DFT results

| compound | symmetry | system | theory | remark | result | measured |
|---|---|---|---|---|---|---|
| rhombohedral SbI3 | R-3, #148 | - | PBE+D3(BJ) | - | volume per atom 40 A^3/atom | volume 42.20 Å³/atom (diffraction) |
| ScInN2 | R-3m | (11-20) surface, 11.5 Å film | hybrid DFT (HSE06) | - | VBM depth below vacuum 4.5 eV | - |
| tetragonal Bi2O2Se | I4/mmm, #139 | (101) surface, 7.4-Å-thick slab | HSE06+D3(BJ) | - | VBM depth below vacuum 5.2 eV | Bi2O2Se (I4/mmm): ionisation energy 5.1 eV (n-type, valence band level) |
| monoclinic GeSi5N8 | Pm, #6 | neutral N vacancy (site 3 of 8), 28-site supercell, all Δμ = 0 relative to the elemental phases | DFT (LDA) | doubtful: it includes the strain energy of another functional's geometry | ΔE_f 5.2 eV | - |
| monoclinic Sn2S3Se | Cm, #8 | isolated sheet, 4-layer slab | r2SCAN+D3(BJ) | - | cleavage energy E_cl 0.3 J/m² | - |
| monoclinic CdZnSe2 | Cm, #8 | (010) surface, 4.1-Å-thick slab | hybrid DFT (HSE06) | - | computed smallest valence-to-conduction band gap at the same k-point 3.363 eV | bulk CdZnSe2 (alloy, F-43m): band gap 2.1 eV (experimental value quoted from Adachi's 2009 compilation) |
| tetragonal AlGaSb2 | P-4m2, #115 | - | r2SCAN+D3(BJ) | - | highest zone-center phonon frequency of the computed cell 334.8 cm^-1; GaSb–AlSb mixing energy (F-43m endmembers as reference) 4.400 meV per atom | - |
| CdO | P42/mnm | Al substituting for Cd, 1 in 16 | BLYP | - | computed ε(lowest unoccupied) − ε(highest occupied) 0.000 eV | - |